{"compound": "C16H16N2S4", "space_group": "#2", "system": "at 4 GPa", "method": "r²SCAN+D3(BJ)-ATM", "electron effective mass [m_e]": 1.61}
{"compound": "W2Fe3Si", "space_group": "#194", "system": "++− spin pattern", "method": "AM05", "largest spin moment on one atom [μB]": 0.939, "energy relative to the parallel start [meV per Fe atom]": 77.77}
{"compound": "Sc6ZrTi", "space_group": "#25", "method": "MACE-MPA-0 (machine-learned potential)", "volume [Å³/atom]": 22.6}
{"compound": "CuInTe2", "space_group": "Pmn21", "method": "PET-MAD-S 1.6 (machine-learned potential)", "lowest optical phonon at the zone centre (negative if imaginary) [cm⁻¹]": 37.70}
{"compound": "HfZr3O8", "space_group": "#21", "method": "MACE-MPA-0 (machine-learned potential)", "remark": "without LO-TO splitting", "highest zone-center phonon [cm-1]": 688}
{"compound": "Cs3SF", "space_group": "#221", "system": "keeping the Rb3SF lattice", "method": "evGW@r²SCAN", "extinction coefficient at 589 nm": 0.000}
{"compound": "Cs4Au2PBi", "space_group": "#38", "method": "DFT-PBEsol", "volume [Å³/atom]": 38.2}
{"compound": "KZnCoH6", "space_group": "#149", "method": "DFT-r2SCAN", "electron effective mass [m_e]": 1.24}
{"compound": "C8H8N18O8", "space_group": "#2", "system": "(001) plane strained biaxially by +2%", "method": "SevenNet-0+D3(BJ) (machine-learned potential)", "remark": "doubtful: it relaxed to a cell whose proportions differ from the given one's by over 8%", "volume [Å³/atom]": 11.1, "measured": "unstrained C8H8N18O8 (P-1): volume = 10.31 Å³/atom (85 K, diffraction)"}
{"compound": "CoNiCu3", "space_group": "#44", "system": "at 20 GPa", "method": "PBEsol+DMFT", "largest lasting moment of a d shell in the paramagnet [μB]": 0.928, "largest instantaneous moment of a d shell [μB]": 1.556, "mass enhancement of the quasiparticles": 2.332}
{"compound": "Cu2CdSiSe2Te2", "space_group": "#42", "method": "DFT-PBEsol", "volume [Å³/atom]": 24.6}
{"compound": "Pb2CoPO6", "space_group": "#225", "method": "MS-B86bl", "density of states within about 0.2 eV of the Fermi level [states/eV per atom]": 0.466, "spin polarisation near the Fermi level [%]": -91.29, "largest spin moment on one atom [μB]": 2.834}
{"compound": "Cr3Co", "space_group": "#223", "system": "-0.8% [001] uniaxial strain", "method": "PET-OMat-S (machine-learned potential)", "volume [Å³/atom]": 11.2}
{"compound": "Fe3CoPdMn", "space_group": "#156", "method": "DFT (LDA)", "volume [Å³/atom]": 11.2}
{"compound": "AlB2N3", "space_group": "#36", "method": "DFT-PBEsol", "volume [Å³/atom]": 7.2}
{"compound": "B4P3Bi", "space_group": "#121", "method": "r²SCAN+D4", "electron effective mass [m_e]": 0.22}
{"compound": "Ta5VIrSb", "space_group": "#25", "method": "DFT-PBEsol", "remark": "without LO-TO splitting", "highest zone-center phonon [cm-1]": 264}
{"compound": "Ti3Cu2NiGa2Al", "space_group": "#38", "method": "SevenNet-0 (machine-learned potential)", "lowest optical phonon at the zone centre (negative if imaginary) [cm⁻¹]": 93.75}
{"compound": "Sn4Se3Te", "system": "sheet, under an in-plane biaxial strain of +0.75%", "method": "DFT-r2SCAN", "electron affinity [eV]": 3.24}
{"compound": "HfVCoSi2", "space_group": "#119", "method": "DFT (LDA)", "remark": "doubtful", "volume [Å³/atom]": 14.4}
{"compound": "Mg3BN3", "space_group": "P4/mmm", "system": "+1% biaxial strain in the (001) plane", "method": "DFT-HSE06", "theoretical band gap [eV]": 1.22}
{"compound": "IrNi", "space_group": "#141", "method": "SevenNet-0 (machine-learned potential)", "bulk modulus [GPa]": 280}
{"compound": "Fe3PtPd2Ni2", "space_group": "#38", "system": "+1% biaxial strain in (010), no Poisson relaxation", "method": "DFT-PBEsol", "mean distance to the nearest neighbour [Å]": 2.524, "shortest distance from Fe to its first shell of neighbours [Å]": 2.462, "longest distance from Fe to its first shell of neighbours [Å]": 2.782}
{"compound": "BaTeCl6", "space_group": "C2", "method": "PET-MAD-S 1.6 (machine-learned potential)", "formation energy [eV/atom]": -1.53}
{"compound": "AlGaTe2", "space_group": "#8", "method": "SevenNet-l3i5+D3(BJ) (machine-learned potential)", "bulk modulus [GPa]": 27}
{"compound": "MnFeF6", "space_group": "R-3", "method": "MACE-MPA-0 (machine-learned potential)", "remark": "not the ground state", "lowest optical phonon at the zone centre (negative if imaginary) [cm⁻¹]": -165.0}
{"compound": "Mo2Cr3C2", "space_group": "#12", "system": "+1.2% [100] uniaxial strain", "method": "DFT-r2SCAN", "longest distance from Cr to its first shell of neighbours [Å]": 2.091, "mean transverse strain [%]": -0.408}
{"compound": "GeH3BCl5NSi", "space_group": "#11", "system": "at 1 GPa", "method": "rVV10", "hole mass (harmonic mean over directions) [m_e]": 2.139}
{"compound": "silver(I) dicyanamide", "space_group": "#62", "system": "at 6 GPa", "method": "DFT-HSE06", "theoretical smallest direct gap [eV]": 4.877}
{"compound": "FeGa5", "space_group": "#140", "method": "DFT-r2SCAN", "lattice constant a [Å]": 6.346, "lattice constant c [Å]": 9.513, "density [g/cm³]": 7.012, "mean distance to the nearest neighbour [Å]": 2.528}
{"compound": "ZrMn6GaSn5", "space_group": "#187", "system": "keeping the ZrMn6GaPb5 lattice", "method": "DFT-PBEsol", "elastic constant C13 [GPa]": 26.91, "elastic constant C33 [GPa]": 187.4, "elastic constant C44 [GPa]": 49.16, "largest spin moment on one atom [μB]": 2.433, "Poisson's ratio (Hill average)": 0.203, "longitudinal speed of sound in a polycrystal [km/s]": 4.676}
{"compound": "K3MoS4", "space_group": "I-43m", "method": "DFT-PBEsol", "volume [Å³/atom]": 27.5}